Simulation summary

According to v2-sregTM, Ca2IrZnO6 in C2/m has a calculated E_g of 0.00 eV. At the DFT (r2SCAN) level, stannite copper cadmium germanium selenide in I-42m (+1% biaxial strain in the (001) plane) shows an E_strain of 0.927 meV/atom and an average in-plane stress (tensile positive) of 0.681 GPa. At the r²SCAN+rVV10 level, ScIrCoSn in F-43m shows an electronic DOS in a window of about ±0.2 eV centered on the Fermi energy of 0.305 states/eV per atom, a Fermi velocity averaged over the Fermi surface of 5.576 10⁵ m/s, a spin polarization around the Fermi energy of 67.79 % and a largest single-site spin moment (m_max) of 1.385 μ_B. According to hybrid DFT (HSE06), Fr5BrClI3 in P1 (P1 order with 40% unlike pairs) (remark: doubtful: it includes the strain energy of another functional's geometry) has a configurational energy relative to the ordered Cm structure containing 37% unlike pairs of -0.236 meV/atom. At the DFT (r2SCAN) level, Pb2HgZn2Te5 in R3m shows a D_calc of 6.313 g/cm^3, a mean nearest-neighbour distance of 2.834 Å, a cell length a of 4.474 Å, a unit-cell edge length c of 62.98 Å and a mean bond length between the Pb site and its 4 nearest neighbours of 3.152 Å. At the MACE-MPA-0 (machine-learned potential) level, Mg2Zn2TeS3 in Cm shows an E_f of -0.99 eV per atom. At the SevenNet-0 (machine-learned potential) level, Mg2Hf2Sc in I4/mmm shows an E_f of 0.10 eV per atom. At the vdW-DF level, ZrVS3Se in Pm shows an electronic DOS in a window of about ±0.2 eV centered on the Fermi energy of 0.520 states/eV per atom, a spin polarization around the Fermi energy of 88.74 % and a largest single-site spin moment (m_max) of 1.167 μ_B. According to DFT (LDA), Ba4RhAg3 in R-3m (remark: doubtful: it includes the strain energy of another functional's geometry) has an E_f of -0.13 eV per atom. At the rev-vdW-DF2 level, rhombohedral selenium in R-3 (at 4.5 GPa) shows a mean atomic volume of 22.3 Å³ per atom. When Se (R-3) at ambient pressure is measured, the volume is 27.51 Å³/atom (diffraction). According to SevenNet-l3i5 (machine-learned potential), ScIn2Te4 in Imma has a bulk modulus B_0 of 29 GPa. At the DFT (r2SCAN) level, Nb3Ga4 in Immm shows an E_f of -0.26 eV per atom. At the DFT (r2SCAN) level, alpha-TiCr2 (remark: doubtful: the k-mesh, or the interpolation on it, may be too coarse) shows an electronic DOS in a window of about ±0.2 eV centered on the Fermi energy of 0.500 states/eV per atom. According to PET-OMat-S (machine-learned potential), V5Ru3 in P4/mmm (+1.5% biaxial strain in the (001) plane) has an E_strain of 7.426 meV/atom and an average in-plane stress (tensile positive) of 5.854 GPa. At the hybrid DFT (HSE06) level, bromellite (beryllium oxide) (-1.2% uniaxial strain along [1-100]) shows a cell length a of 2.666 Å, a unit-cell edge length c of 4.370 Å, a D_calc of 3.066 g/cm^3, a mean nearest-neighbour distance of 1.630 Å, a smallest first-neighbour distance of beryllium of 1.630 Å and a longest Be–neighbour distance in the first coordination sphere of 1.649 Å. In experiments on unstrained BeO (bromellite (zincite type), P63mc), a = 2.698, c = 4.377 Å (299 K, X-ray diffraction). In experiments on unstrained BeO (hexagonal, P63mc), the density is 3008 kg/m³. According to hybrid DFT (HSE06), iridium monoboride (IrB) in Cmcm (+3% biaxial strain in the (010) plane) has a calculated E_g of 0.00 eV.